When a (010)-oriented surface of ordered Mg0.5Zn0.5O in Pmc2_1, orthorhombic (11.2 Å film) is calculated with optB86b-vdW, the theoretical energy band gap is 1.7 eV. In the lab, Mg0.5Zn0.5O (alloy, P63mc) shows a band gap of 4.5 eV (film). We ran HSE06 hybrid DFT on a (111)-oriented film of Cs2GeCl6 (about 11 Å thick, with Cu for the outermost Cs) and found that its theoretical energy band gap is 1.2 eV.